r2SCAN predicts that tetragonal SrMoO₄ has a crystallographic density Dx of 4.671 g/cm³, a ⟨dNN⟩ of 1.912 Å, a lattice parameter a of 5.420 Å, a unit-cell edge length c of 11.98 Å and an average distance from Mo to its 4 nearest neighbors of 1.778 Å. Measurements on it find a density of 4.662 g/cm³ (298 K) and a = 5.38, c = 11.98 Å (H0_4 type). HSE06 gives Ag2 Br4 Pb1 [C2/m, No. 12] a mean atomic volume of 34.2 Å³/atom. RPA@r²SCAN predicts that Ca2 Cr1 Mg1 O6 [I4/m, No. 87] (remark: doubtful: it includes the strain energy of another functional's geometry) has a heat of formation of -2.54 eV/atom. BEEF-vdW predicts that In3 N8 Sc5 [R-3m, No. 166] (remark: doubtful: it includes the strain energy of another functional's geometry) has a heat of formation of -1.02 eV/atom. PET-OMat-S (machine-learned potential) gives N4 Nb1 Ti1 V2 [P3m1, No. 156] a bulk modulus B of 236 GPa. GFN1-xTB (tight binding) gives 3R-MoSSe [R3m] (-1.5% biaxial strain in the (0001) plane) (remark: doubtful: it relaxed to a cell whose proportions differ from the given one's by over 8%) an energy relative to the unstrained structure of 4.592 meV per atom and an average of the two in-plane principal stresses (tension taken as positive) of -2.645 GPa. SevenNet-0 (machine-learned potential) predicts that Cd1 Cs2 F6 Rb1 [C2/m, No. 12] (remark: without LO-TO splitting) has a highest phonon wavenumber at q = 0 (without LO–TO splitting) of 337 cm-1. MN15-L predicts that Al1 B1 Ga1 Sb3 [Imm2, No. 44] has a calculated minimum direct energy gap of 0.254 eV. PET-OMAD-S (machine-learned potential) predicts that Al2 Se1 Si1 [I-42d, No. 122] (remark: without LO-TO splitting) has a highest phonon wavenumber at q = 0 (without LO–TO splitting) of 477 cm-1. r2SCAN predicts that MnP-type PdGe [Pnma] has a mean atomic volume of 16.1 Å³/atom. Measurements on it find a volume of 15.75 Å³/atom (diffraction). rev-vdW-DF2 predicts that Ge2 Pb1 Sn3 [I-4m2, No. 119] has a mean atomic volume of 33.7 Å³/atom. TPSS predicts that Cu1 Ru2 Sc3 [P4/mmm, No. 123] has a density of states within about 0.2 eV of the Fermi energy of 0.594 states/eV per atom. PBEsol predicts that Al1 O3 Sc1 [R3c, No. 161] has a calculated energy gap of 4.75 eV. PBEsol gives zinc-blende CdS [F-43m] (-2% uniaxial strain along [001]) a lowest zone-centre optic mode frequency (negative when imaginary) of 229.8 cm-1, a direction-averaged lattice contribution to the thermal conductivity at 300 K of 15.23 W m⁻¹ K⁻¹, a κ_lat ⊥ c at 300 K of 15.60 W m⁻¹ K⁻¹, a c-axis lattice thermal conductivity at 300 K of 14.50 W m⁻¹ K⁻¹ and a direction-averaged lattice contribution to the thermal conductivity at 300 K with every element isotopically pure of 16.05 W m⁻¹ K⁻¹. In the lab, unstrained CdS (P63mc) shows a thermal conductivity of 20 W/(m K) (300 K, approximate) and a thermal conductivity of 20 W/(m K) (along c, 300 K). In the lab, unstrained CdS (greenockite, P63mc) shows a thermal conductivity of 14 W/(m K) (in the basal plane). PET-OMat-S (machine-learned potential) predicts that Ba2LiAuAs2 [P-6m2] (+1% biaxial strain in the (10-10) plane) has a mean atomic volume of 28.4 Å³/atom. PBEsol predicts that Cl6 Cs2 Fr1 I3 [C2/m, No. 12] has a static k value of 8.8.